Computed values

With PBEsol, we obtain for SrCa6 (space group R-3) an average volume per atom of 41.7 Å³ per atom.

With PET-MAD-S 1.6 (machine-learned potential), we obtain for Ti2TaIr (space group Ama2) (remark: without LO-TO splitting) a highest optical phonon frequency at Γ of 315 cm^-1.

Calculations on AlMo₄Ti (space group No. 12) (uniaxially strained by +1.5% along [001], zero transverse strain) with r2SCAN yield an average nearest-neighbor distance ⟨dNN⟩ of 2.664 Å, a d_min(Mo–first shell) of 2.620 Å and a distance from molybdenum to the furthest atom in its first coordination sphere of 3.276 Å.

Calculations on Al₃Ga₃Sb₂PAs₃ (space group No. 8) (uniaxial [100] strain of -1.5%) with SCAN yield a conduction-band effective mass of 0.23 mₑ.

Calculations on W₂Si₃Ge (space group No. 38) with PET-OMAD-S (machine-learned potential) yield an average volume per atom of 13.8 Å³ per atom.

With HISS, we obtain for PdRhAs (space group No. 129) a density of states within about 0.2 eV of the Fermi energy of 0.122 states/eV per atom.

Calculations on SnRhTiLi (space group No. 216) with HSE06 (remark: doubtful) yield a conduction-band effective mass of 7.04 mₑ.

Calculations on AuAgCs₂Se₂ (space group No. 187) with HSE12 (remark: doubtful: the gap is so narrow that the bands may be inverted) yield a hole effective mass (harmonic mean over directions) of 0.062 mₑ.

With r2SCAN, we obtain for In2Ge2O7 (space group C2/m) (at 9 GPa) an average volume per atom of 12.3 Å³ per atom. Experiment gives In2Ge2O7 (C2/m) at ambient pressure a volume of 12.54 Å³/atom (diffraction).

With AM05, we obtain for LiPd₂Sc (space group No. 225) (at the lattice parameters of ScPd₂Pb) an optical reflectivity at a wavelength of 589 nm of 47.63 %, an optical constant n at 589 nm of 2.358, an imaginary part of the refractive index at 589 nm of 2.595, an optical constant n at 193 nm of 0.647 and an imaginary part of the refractive index at 193 nm of 1.585.

With HSE06, we obtain for Mg₄KAs₃ (space group No. 166) a conduction-band effective mass of 0.15 mₑ.

With PBEsol, we obtain for In₂CoFe₄ (space group No. 166) (uniaxial [0001] strain of +1.5%) a density of states within about 0.2 eV of the Fermi energy of 0.664 states/eV per atom, a spin polarization near the Fermi level of -17.97 %, a max. atomic spin moment ms of 2.429 μ_B, a total energy per atom referenced to zero strain of 1.863 meV per atom and a σ (uniaxial, tension positive) of 2.903 GPa.

Calculations on Al₂NbZr₃C₂ (space group No. 156) (+2% (0001) biaxial strain, out-of-plane dimension fixed) with LDA yield a density of states within about 0.2 eV of the Fermi energy of 0.393 states/eV per atom.

Calculations on 1T-PtSe₂ (space group No. 164) (uniaxially strained by +1% along [11-20], zero transverse strain) with rev-vdW-DF2 yield a density of states within about 0.2 eV of the Fermi energy of 0.283 states/eV per atom, an average band velocity magnitude at EF of 4.206 10⁵ m/s, a total energy per atom referenced to zero strain of 1.069 meV per atom and a σ (uniaxial, tension positive) of 1.719 GPa.

With BEEF-vdW, we obtain for IrLa₄O₇ (space group No. 12) (uniaxial [010] strain of -1.5%) a density of states within about 0.4 eV of the Fermi energy of 0.177 states/eV per atom.

Calculations on Ga₅InP₂As₄ (space group No. 6) ((001) plane strained biaxially by -1.2%) with GFN1-xTB (tight binding) yield an average volume per atom of 23.3 Å³ per atom.